PBE gives beta-pyrochlore RbOs₂O₆ a density of states within about 0.4 eV of the Fermi level of 0.608 states/eV per atom.
LDA predicts that hexagonal AlCu [P6̄m2] (ε_[11̄00] = +1%, uniaxial) has a volume of 12.7 Å³ per atom. In the lab, unstrained AlCu (C2/m) shows a volume of 14.03 Å³/atom (diffraction).